Crystal & Symmetry & Case & Functional & Remark & Result & measured \\
\hline
WSiC2 & R3m & (11-20) surface, 7.7 Å film & DFT-PBEsol & - & workfunction 4.7 eV & - \\
CoWP & Pnma & - & DFT-PBE & - & volume 12 Å^3/atom & - \\
Ge₂SSe & P2₁/m, No. 11 & 2D sheet, 1 layer & HSE06@PBE & - & conduction band minimum below the vacuum level 3.1 eV & - \\
niningerite (MgS) & - & (001) surface, 12.9 Å film & DFT (r2SCAN) & - & calculated band gap 3.4 eV & - \\
GaAlN₂ & Cm, No. 8 & neutral Al antisite on the Ga site (Al_Ga) (site 1 of 3), 48-atom cell, from the pure elements & MACE-MPA-0 (machine-learned potential) & - & defect formation enthalpy ΔH_f -1.9 eV & - \\
KAlF₄ & P4/mbm, No. 127 & - & rSCAN & doubtful: it includes the strain energy of another functional's geometry & enthalpy of formation -3.6 eV/atom & - \\
Sn₂TiO₄ & P4₂/mbc, No. 135 & Bi substituting for Ti (Bi_Ti), 1 in 4 & DFT-PBEsol & doubtful & net spin magnetic moment per cell 0.345 Bohr magnetons; maximum local spin moment 0.039 Bohr magnetons & - \\
TiCoNiSi₂ & I-4m2, No. 119 & (100) surface, 3.6 Å film & DFT-PBE & doubtful: it includes the strain energy of another functional's geometry & surface energy per unit area 2.1 J m⁻² & - \\
wurtzite GaP & P63mc & (10-10) surface, 10.1 Å film & HSE06@PBE & - & calculated lowest direct band-gap energy E_dir 2.296 eV & GaP (P63mc): band gap = 2.19 eV (nanostructure, film, 10 K, photoluminescence excitation) \\
ZnCd₃S₂Se₂ & Pm, No. 6 & - & DFT-PBE & - & volume 26 Å^3/atom & - \\
zeta′-Ag₂Ga & - & - & DFT (r2SCAN) & - & lattice parameter a 7.711 angstrom; c 2.930 angstrom & - \\
HfZrSi2O8 & I-4m2 & - & DFT-PBE & - & volume 11 Å^3/atom & - \\
chalcopyrite BeSiAs₂ & - & - & DFT-PBE & - & VRH shear modulus G 57.58 GPa; E_VRH 138.1 GPa; second-order elastic constant C11 133.6 GPa; second-order elastic constant C12 48.08 GPa; second-order elastic constant C13 47.79 GPa; second-order elastic constant C33 135.4 GPa & - \\
Al₂AsPO₈ & I-4, No. 82 & neutral O self-interstitial (Oᵢ), 24-atom cell & HSE06@PBE & - & calculated largest spacing between adjacent energy levels near the Fermi level 5.414 eV; calculated E_gap (HOMO-LUMO) 5.414 eV & - \\
fcc Co & - & (001) surface, 7.0 Å film & DFT-PBE & - & density of states within about 0.2 eV of the Fermi energy 1.248 states/eV per atom; spin polarisation in the vicinity of the Fermi level -76.35 %; maximum local spin moment 1.865 Bohr magnetons & - \\
fluorite-type PtGa2 & Fm-3m & (110) surface, 6.3 Å film & DFT-PBE & - & density of states within about 0.2 eV of the Fermi energy 0.632 states/eV per atom & - \\